Computed values

crystal, symmetry, case, expt., functional, result
ScB₃N₄, Imm2, -, -, r²SCAN, electronic density of states near the Fermi level (within about 0.2 eV) 0.074 states/eV per atom
HfCl₄ (hafnium tetrachloride), P2/c, +0.75% equibiaxial strain in (001), unstrained HfCl4 (P2/c): volume = 27.35 Å³/atom (diffraction), PBE+D3(BJ), atomic volume 27.6 Å³/atom